Computed values

- vacancy-ordered double perovskite cesium hexachloroplatinate(IV): HSEsol formation energy -1.43 eV/atom
- tetragonal caesium tetrachlorogallate (CsGaCl4) (I-4, tetragonal): HSE06 theoretical least direct gap 6.21 eV
- trigonal Ba3NiOs2O9 (P-3m1, trigonal): r²SCAN+U volume 13.1 Å³/atom
- rhombohedral NaNi2O4 (R-3m, rhombohedral): r²SCAN+U volume 10.9 Å³/atom
- Sr2CuO2Br (R-3m): r²SCANh theoretical band gap 3.83 eV
- NiPtF6 (Fdd2): PBE density 4.83 g/cm³, energy above competing phases 31 meV/atom, cohesive energy 3.63 eV/atom [lab value: NiPtF6 (LiSbF6 type, R-3): density 6.35 g/cm³ (powder)]
- Mg2SnF6 (C2): HSE06 theoretical band gap 4.71 eV
- orthorhombic Mn2B (Fddd): r2SCAN density 7.29 g/cm³, energy above competing phases 37 meV/atom, cohesive energy 4.49 eV/atom, states at Fermi level 0.22 per eV per atom [lab value: density 7.19 g/cm³ (orthorhombic, FeCrB type, single crystal, X-ray diffraction)]
- Laves phase CsBi2 (Fd-3m): r2SCAN density 7.81 g/cm³, cohesive energy 2.10 eV/atom, states at Fermi level 0.44 per eV per atom
- tetragonal K2NbHO3 (I4mm, tetragonal): r2SCAN formation energy -2.09 eV/atom
- cubic Rb4CoH6 (Im-3m, cubic): r2SCAN density 2.55 g/cm³, cohesive energy 2.16 eV/atom, states at Fermi level 0.17 per eV per atom
- Li2V3O7 (P1): r2SCAN density 3.76 g/cm³, energy above competing phases 78 meV/atom, cohesive energy 5.62 eV/atom
- Cs2KCd3P3 (P4/nmm): HSE06 theoretical least direct gap 1.02 eV
- CaCN2 (R-3m): AFQMC on cohesion (against r²SCAN) correction by AFQMC to the cohesive energy -0.12 eV per atom
- Cs4I3Cl (P4/mmm): r²SCAN+rVV10 formation energy -1.92 eV/atom
- orthorhombic NaYSiS4 (Ama2, orthorhombic): HSEsol theoretical band gap 3.57 eV
- tetragonal LuScPtZn (P4/nmm, tetragonal): r2SCAN formation energy -0.89 eV/atom
- CdI2-type vanadous chloride: r2SCAN magnetic moment 0.00 μB/atom
- L21 ScNi2Ga: PBE volume 13.8 Å³/atom [lab value: volume 13.67 Å³/atom (diffraction)]
- orthorhombic ferrous telluride (FeTe) (Cmme, orthorhombic): r²SCAN+rVV10 bulk modulus 24 GPa
- ZnP2O6 (Aea2): DD-r²SCANH with spin-orbit coupling excess of the least direct gap over the band gap by DD-r2SCANH 0.00 eV
- trigonal La2BiI2 (P-3m1, trigonal): r²SCAN+rVV10 volume 40.1 Å³/atom
- Si9Sb (P-3m1): r²SCAN+rVV10 theoretical band gap 0.59 eV
- hexagonal Mo2Cr3Si (P63/mmc, hexagonal): r2SCAN formation energy -0.05 eV/atom